TlAgBr2Cl2 (Cm) / r²SCAN / computed Eg: 1.12 eV
layered perovskite Ta2SrK2O7, -3% uniaxial strain along [110] / HSE06 / computed Eg: 3.61 eV [lab value: Ta2SrK2O7 (I4/mmm): optical gap = 3.8 eV (roughly, at an unstated temperature, by diffuse reflectance, on a powder)]
Ca3SeTe2 (P-3m1), on the lattice of Ca3STe2 / M06-SX / computed Eg: 2.39 eV
KCs2HS2O8 (C2/m), on the lattice of Cs2KHSe2O8 / evGW0@r2SCAN / computed Eg: 8.31 eV